With r2SCAN+rVV10, we obtain for SnAl$_2$S$_4$ (No. 66) a mean atomic volume of 22.3 Å³ per atom.
Calculations on GaCuBaNa$_2$Si$_3$ (No. 31) with DFT-r2SCAN yield a mean atomic volume of 23.6 Å³ per atom.
Experiment gives FeCo (Pm-3m) a volume of 11.66 Å³/atom (diffraction). With OFR2, we obtain for B2 FeCo (Pm-3m) a mean atomic volume of 11.1 Å³ per atom.
Calculations on Li$_{29}$MgZnO(CN$_2$)$_{15}$(NH$_2$) (No. 1) with r2SCAN+rVV10 yield a mean atomic volume of 11.6 Å³ per atom.
With DFT-r2SCAN, we obtain for PtCuO$_2$ (No. 53) a mean atomic volume of 11.8 Å³ per atom.
Calculations on PdCd$_7$Ag$_{16}$Ge$_8$S$_{32}$ (No. 1) with r2SCANh yield a mean atomic volume of 22.8 Å³ per atom.
With DFT-r2SCAN, we obtain for SnLa$_3$N (No. 194) a mean atomic volume of 26.8 Å³ per atom.
With r2SCAN+rVV10, we obtain for LaCuBi2 (P4/nmm) a mean atomic volume of 26.4 Å³ per atom.
With DFT-r2SCAN, we obtain for TcWTa$_2$Y$_{12}$O$_{28}$ (No. 3) a mean atomic volume of 13.2 Å³ per atom.
Calculations on GeAs$_2$O$_7$ (No. 5) with r2SCAN+rVV10 yield a mean atomic volume of 11.5 Å³ per atom.
Calculations on CrSrO$_3$ (No. 123) with DFT-r2SCAN yield a mean atomic volume of 11.1 Å³ per atom.
Calculations on NiFe$_2$K (No. 63) with DFT-r2SCAN yield a mean atomic volume of 24.4 Å³ per atom.
Calculations on NiPdPb3 (Pnma) with DFT-PBEsol yield a mean atomic volume of 22.1 Å³ per atom.
Calculations on half-Heusler MgPdSb (F-43m) with r2SCAN+rVV10 yield a mean atomic volume of 20.6 Å³ per atom.
Calculations on KSiTe2 (P42/n) with r2SCAN+rVV10 yield a mean atomic volume of 37.8 Å³ per atom.
Calculations on B$_3$C$_2$N$_5$ (No. 156) with r2SCAN+rVV10 yield a mean atomic volume of 6.2 Å³ per atom.